Simulation summary

Within revPBE+D3, CdCl2 (R-3m) is found to have a lattice parameter a of 3.854 angstrom and a c-axis lattice parameter of 17.342 angstrom. Experiment gives it a = 3.846 Å (CdCl2 type).
theta-copper dialuminide (I4/mcm, No. 140) was studied in rev-vdW-DF2, where its lattice parameter a equals 6.065 angstrom and its c-axis lattice parameter equals 4.824 angstrom. When it is measured, a = 6.07, c = 4.89 Å (khatyrkite, X-ray diffraction).
zirconium tin carbide MAX phase was studied in vdW-DF2, where its lattice parameter a equals 3.465 angstrom and its c-axis lattice parameter equals 14.874 angstrom. In experiments on it, a = 3.35, c = 14.57 Å (MAX phase).
Within DFT (r2SCAN), B19 PdTi is found to have a lattice parameter a of 4.504 angstrom, a cell length b of 2.840 angstrom and a c-axis lattice parameter of 4.856 angstrom. Experiment gives it a = 4.55 Å (powder, X-ray diffraction, on the paper's own axes).
Within BLYP, PdAg2O2 (Immm, No. 71) is found to have a lattice parameter a of 3.120 angstrom, a cell length b of 4.559 angstrom and a c-axis lattice parameter of 10.900 angstrom. As measured, it has a = 3.008 Å (X-ray powder diffraction, on the paper's own axes).
Within AM05, bismuth manganite (BiMnO3) (C2/c, No. 15) is found to have a lattice parameter a of 9.506 angstrom, a cell length b of 5.530 angstrom, a c-axis lattice parameter of 9.645 angstrom and a beta of 108.91 deg. When it is measured, a = 9.541, b = 5.613, c = 9.863 Å (polycrystal, 300 K, neutron powder diffraction, on the paper's own axes).
anti-CdCl2-type diyttrium carbide was studied in rev-vdW-DF2, where its lattice parameter a equals 3.585 angstrom and its c-axis lattice parameter equals 18.208 angstrom. When Y2C (R-3m) is measured, a = 3.616, c = 17.965 Å.
Within AM05, cubic lanthanum oxide (Ia-3, No. 206) is found to have a lattice parameter a of 11.295 angstrom. In the lab, it shows a = 11.42 Å.